NiAl2SiO6 (R3); HSE06; volume 8 Å³/atom
Bi3NbO5 (P21/c); r2SCAN+rVV10; volume 17 Å³/atom
Ge3As6S (C2/m); r2SCAN+rVV10; volume 24 Å³/atom
YV5Co3 (I4/mmm); r2SCAN; volume 14 Å³/atom
Au2WSiTe5 (P-1); r2SCAN+rVV10; volume 28 Å³/atom
SrCoPdP2 (C2/m); r2SCAN; volume 17 Å³/atom
BaCuN (Pnma), no spin; r2SCAN; volume 21 Å³/atom; vs observed: BaCuN (C2/c): volume 20.67 Å³/atom (diffraction)
Sc2Ge2Te5 (Cm); r2SCAN+rVV10; volume 29 Å³/atom
LaAg3SnO5 (P1); r2SCAN+rVV10; volume 15 Å³/atom
ZrAg3Si (P21/m); r2SCAN; volume 17 Å³/atom
Y5B (P63/mmc); r2SCAN; volume 29 Å³/atom
AgSbTeSe (P3m1); r2SCAN+rVV10; volume 29 Å³/atom
MnScN2 (Pmc21); r2SCAN; volume 10 Å³/atom
KMn2AsTe (I4mm); r2SCAN+rVV10; volume 26 Å³/atom
Ru3AlSb4 (R-3m); r2SCAN+rVV10; volume 19 Å³/atom
PbAu2O5 (Cmcm); r2SCAN+rVV10; volume 14 Å³/atom
LaMgCu4 (F-43m); r2SCAN; volume 16 Å³/atom
LaAlZrO5 (C2/c); r2SCAN; volume 14 Å³/atom
BaPF (P2221); r2SCAN; volume 25 Å³/atom
CdMn3Se4 (Pmma); r2SCAN+rVV10; volume 20 Å³/atom
ZnGaSe2 (Pm); r2SCAN+rVV10; volume 24 Å³/atom
MnNb4Te4 (P4/m); r2SCAN; volume 31 Å³/atom
indium sesquitelluride (C2/m), no spin; r2SCAN+rVV10; volume 37 Å³/atom; vs observed: In2Te3 (F-43m): volume 35.18 Å³/atom (diffraction)
CrMo4O15 (P1); r2SCAN+rVV10; volume 13 Å³/atom
Mo3N20 (I41/amd); r2SCAN; volume 29 Å³/atom
CsBaAs (F-43m); r2SCAN; volume 45 Å³/atom
In5Al7O18 (P-31m); HSE06; volume 10 Å³/atom
V3NiSb5 (P-3m1); r2SCAN+rVV10; volume 21 Å³/atom
V8WGe (C2/m); r2SCAN; volume 14 Å³/atom
AuAl2TiS5 (C2/m); r2SCAN+rVV10; volume 20 Å³/atom
AuRhGe2S6 (C2/c); r2SCAN+rVV10; volume 20 Å³/atom
Y3CuAs2O2 (Pnma); r2SCAN+rVV10; volume 18 Å³/atom